Co2 Ni1 Pt1 in I4/mmm, biaxial ε∥ = -3%, (100) plane by GGA-PBEsol -> electronic DOS in a window of about ±0.2 eV centered on the Fermi energy 1.127 states/eV per atom, ⟨vF⟩ 2.939 10⁵ m/s, spin polarization near the Fermi level -69.21 %, maximum local spin moment 1.736 μ_B, ΔE vs. the undeformed cell 22.91 meV per atom, average in-plane stress (σxx + σyy)/2 (tensile > 0) -11.00 GPa
Ru1 Ta3 in Fm-3m by r²SCAN -> electrical resistivity at 300 K 9 uOhm cm
Ti1 Zn10 Zr1 in C2/m by HISS -> B0 94 GPa
Ge1 Mg4 Se5 in I4/m by GGA-PBEsol -> static k value 68
Al3 Ga3 Ni4 Ta2 in I4/mmm, keeping the V2Ni4Al3Ga3 lattice by GGA-PBEsol -> electronic DOS in a window of about ±0.4 eV centered on the Fermi energy 0.408 states/eV per atom
P2 Sr1 Tl2 in P63/mmc by PET-OMAD-S (machine-learned potential) -> E_form -0.4 eV atom⁻¹
Ga3 V1 Zn3 in R-3m by r²SCAN -> E_form -0.1 eV atom⁻¹
Ca2 O3 Sr1 in Immm by DD-RSH-CAM -> theoretical band gap 5.6 eV
Hg3 I3 N1 in Pm by GGA-PBEsol (remark: doubtful: the gap is so narrow that the bands may be crossed or inverted) -> theoretical band gap 0.0 eV
Al2 Hf1 Ta1 in Cmmm by HSE -> E_form -0.3 eV atom⁻¹
Nb1 Te2 in R3m by r2SCAN+rVV10 -> volume per atom 27 Å³ per atom [experiment: Nb1 Te2 (C2/m): volume 26.20 Å³/atom (diffraction)]
Cd4 Hg1 S1 Se4 in R3m, biaxial ε∥ = -0.8%, (0001) plane by PET-MAD-S 1.6 (machine-learned potential) -> volume per atom 28 Å³ per atom
Ga3 In1 Sb4 in R3m by r²SCAN -> volume per atom 30 Å³ per atom
Zr4CN3 in Cmmm by PET-OMAD-S (machine-learned potential) -> G_Hill 141.1 GPa, Hill-averaged Young's modulus 352.3 GPa, ν_VRH 0.249, isotropic aggregate VP 7.636 km/s, polycrystalline shear wave velocity 4.415 km/s, Debye temperature ΘD from the average sound velocity 637.0 K
Cu1 In1 in P6/mmm by SOGGA -> electronic DOS in a window of about ±0.2 eV centered on the Fermi energy 0.330 states/eV per atom
Mo1 Nb5 in Cmmm by r2SCAN+SOC -> volume per atom 18 Å³ per atom
Br6 Mg1 Mo1 in R-3 by HSE (remark: without LO-TO splitting) -> top zone-centre optical mode 237 cm^-1
Ge1 Rh1 Ru1 Ti1 in F-43m by MACE-MPA-0 (machine-learned potential) -> lowest q = 0 optical phonon frequency ν_opt (minus sign if imaginary) 177.3 cm^-1
Be2 Cd1 Se4 Zn1 in Pc by r²SCAN -> lowest q = 0 optical phonon frequency ν_opt (minus sign if imaginary) 53.33 cm^-1
In1 K1 O2 in R-3m, keeping the KLuO2 lattice by PBEsol+D4 -> lowest q = 0 optical phonon frequency ν_opt (minus sign if imaginary) 105.1 cm^-1, average high-frequency dielectric constant 4.010, static refractive index n(0) averaged over directions 2.002, optical birefringence (extraordinary minus ordinary) -0.207
Ag2 La2 O5 in C2/m, P = 2 GPa by r²SCAN (remark: without LO-TO splitting) -> top zone-centre optical mode 560 cm^-1
Ba1 Mg1 Se4 Zr1 in P4/nbm by PET-OMat-S (machine-learned potential) -> lowest q = 0 optical phonon frequency ν_opt (minus sign if imaginary) 34.97 cm^-1
In1 P1, shear strain of +3.6% between the [110] and [001] directions by HLE17 -> theoretical lowest direct bandgap 0.817 eV [experiment: unstrained In1 P1 (F-43m): band gap 1.41 eV]
Ba3 In2 O6 in I4/mmm, uniaxially strained by -1% along [110] by r²SCAN -> ΔE vs. the undeformed cell 0.908 meV per atom, axial stress under uniaxial loading (tensile positive) -1.682 GPa
Cd3 S1 Se2 Te1 Zn1 in Cm by HSE -> lowest q = 0 optical phonon frequency ν_opt (minus sign if imaginary) 35.41 cm^-1
Ag1 Se2 Tl1 in R-3m, biaxial ε∥ = +2.4%, (11-20) plane by PET-MAD-S 1.6 (machine-learned potential) -> volume per atom 24 Å³ per atom [experiment: unstrained Ag1 Se2 Tl1 (P-31m): volume 28.01 Å³/atom (diffraction)]
In1 La1 O3 in P63/mmc by HSE -> lowest q = 0 optical phonon frequency ν_opt (minus sign if imaginary) 71.80 cm^-1
Na3 O4 U1 in I4/mmm by MACE-MPA-0 (machine-learned potential) (remark: without LO-TO splitting) -> top zone-centre optical mode 588 cm^-1
As1 La1 Pd1 in F-43m by PET-OMat-S (machine-learned potential) -> volume per atom 24 Å³ per atom
F6 Sb1 Tl1 in C2/m by GGA-PBEsol (remark: doubtful) -> electron effective mass 0.78 mₑ
Ni1 O1 in R-3m, uniaxially strained by -3% along [1-100] by r²SCAN -> highest Γ-point phonon frequency of the simulation cell 525.8 cm^-1, maximum local spin moment 1.586 μ_B, ΔE vs. the undeformed cell 6.177 meV per atom, axial stress under uniaxial loading (tensile positive) -7.246 GPa [experiment: unstrained Ni1 O1 (NaCl type, rhombohedrally distorted, R-3m): ordered moment 1.8 μB (for Ni)]
Li1 S2 Y1 in I-42d by GGA-PBEsol -> volume per atom 25 Å³ per atom